Calculated properties

Compound & Symmetry & Theory & V/N [Å³/atom] & lab value \\
\hline
monoclinic thorium zirconium oxide ThZrO4 & P2/c, no. 13 & DFT-HSE06 & 13.5 & - \\
trigonal Bi2Ba3TeO9 & P-3c1, no. 165 & DFT-r2SCAN & 16.5 & volume 16.41 Å³/atom (diffraction) \\
tetragonal thallium gold indium selenide Tl2AuInSe4 & I4/mcm, no. 140 & r2SCAN+rVV10 & 27.4 & - \\
monoclinic potassium tantalum niobium selenide K2TaNbSe6 & Cm, no. 8 & DFT-r2SCAN & 28.4 & - \\
YNbO4 & I41/amd & DFT-PBE & 14.8 & YNbO4 (C2/c): volume 12.22 Å³/atom (diffraction) \\
monoclinic potassium protactinium fluoride K2PaF7 & C2/c, no. 15 & DFT-r2SCAN & 15.3 & volume 15.15 Å³/atom (100 K, diffraction) \\
monoclinic cesium molybdenum chloride CsMoCl3 & C2/c, no. 15 & r2SCAN+U & 31.7 & - \\
monoclinic mercury scandium bromide Hg3ScBr6 & C2/m, no. 12 & r2SCAN+rVV10 & 29.9 & - \\
Ruddlesden-Popper Cu2K3F7 & - & DFT-r2SCAN & 14.2 & volume 14.77 Å³/atom (diffraction) \\
LaAuAl & Cmc21 & DFT-r2SCAN & 23.9 & - \\
hexagonal uranium niobium boride UNb2B6 & P6/mmm, no. 191 & DFT-PBE & 9.9 & - \\
tetragonal Ag2SiP2 & I-42d, no. 122 & HSEsol & 17.9 & - \\